Computed values

We ran HSE06+D3 on Li2BaSnSe4 in Ama2 and found that its volume is 26.2 Å³ per atom.

We ran HSE06 on SrV4O10 in P-1 and found that its volume is 12.8 Å³ per atom.

When AlCo₄Fe in C2/m is calculated with r2SCAN+rVV10, the volume is 11.3 Å³ per atom.

We ran r2SCAN+rVV10 on β-hafnium nitride bromide and found that its volume is 18.3 Å³ per atom. Measurements on HfNBr (Pmmn) find a volume of 21.12 Å³/atom (diffraction).

When Pd14AgSn in P4/mmm is calculated with r²SCAN, the volume is 15.3 Å³ per atom.

When CuBaSe₂ in P2₁/c is calculated with HSEsol, the volume is 24.3 Å³ per atom.

When β-titanium (spin-restricted) is calculated with r²SCAN, the volume is 17.2 Å³ per atom. When Ti (Im-3m) is measured, the volume is 17.68 Å³/atom (298 K, diffraction).

We ran r²SCAN on Ca2Fe2N3 in C2/m and found that its volume is 13.2 Å³ per atom.

When TiGdSbO₆ in P312 is calculated with r²SCAN, the volume is 12.8 Å³ per atom.

We ran r2SCAN+U on CaFeO(AsO4) in P212121 and found that its volume is 12.6 Å³ per atom.

When Nd₂SiI₂ in R3̄m is calculated with HSE06+D3, the volume is 33.2 Å³ per atom.

When Tl₃Dy₅ in I4/mcm is calculated with r²SCAN, the volume is 28.6 Å³ per atom.

When SnCu₂SeS₂ in Imm2 is calculated with r2SCAN+rVV10, the volume is 20.7 Å³ per atom.

We ran r2SCAN+rVV10 on Tl₂GeTe₅ in P4/mbm and found that its volume is 32.3 Å³ per atom.

When AgCdAlTe3 in Cc is calculated with r²SCAN, the volume is 32.2 Å³ per atom.

We ran r²SCAN on Sc3PN in Pnma and found that its volume is 15.8 Å³ per atom.

We ran r²SCAN on Sn₂Cs₂O₃ in Pnma and found that its volume is 27.8 Å³ per atom. Experiment gives it a volume of 26.63 Å³/atom (diffraction).

We ran r²SCAN on TeS₄O₁₄ in P2₁/c and found that its volume is 14.0 Å³ per atom.

When BeCu₂Pt₂ in I4/mmm is calculated with r²SCAN, the volume is 12.2 Å³ per atom.

When InAg₂BO₄ in I4̄ is calculated with r²SCAN, the volume is 12.4 Å³ per atom.

When thortveitite-type indium digermanate in C2/m is calculated with r²SCAN, the volume is 13.0 Å³ per atom. As measured, In2Ge2O7 (C2/m) has a volume of 12.54 Å³/atom (diffraction).

When W₂TiO₈ in C2/c is calculated with HSE06, the volume is 11.8 Å³ per atom.

When SnMgCu₂Te₄ in I4̄2m is calculated with r2SCANh, the volume is 29.9 Å³ per atom.

When In₃Cd₂Ac₃ in Cmcm is calculated with r²SCAN, the volume is 31.5 Å³ per atom.